Simulation summary

We ran SevenNet-l3i5 (machine-learned potential) on C54-titanium disilicide (+1.5% biaxial strain in the (010) plane) and found that its V/N is 14 Å^3/atom. In the lab, unstrained TiSi2 (Fddd) shows a volume of 14.14 Å³/atom (diffraction). We ran PBEsol on BeSnCTe in I2_12_12_1 and found that its V/N is 19 Å^3/atom. When BaCaTi2O6 in P4/mmm (+2% uniaxial strain along [001]) is calculated with rigid-ion Morse (force field), the V/N is 12 Å^3/atom. We ran EAM (force field) on Fe3PtNi4 in P4/mmm (+1% uniaxial strain along [001]) and found that its V/N is 11 Å^3/atom. We ran PBEsol on CuAlTe2 in P3m1 (+1% biaxial strain in the (0001) plane) and found that its V/N is 27 Å^3/atom. When Ba2YCu3O8 in P4/mmm (-2% biaxial strain in the (001) plane) is calculated with r2SCAN, the V/N is 12 Å^3/atom. When Ruddlesden-Popper Ba2PbO4 in I4/mmm is calculated with LDA, the V/N is 17 Å^3/atom. Measurements on Ba2PbO4 (I4/mmm) find a volume of 17.53 Å³/atom (diffraction). When PtPdSi2 in Pmn21 (-1% biaxial strain in the (001) plane) is calculated with LDA, the V/N is 14 Å^3/atom.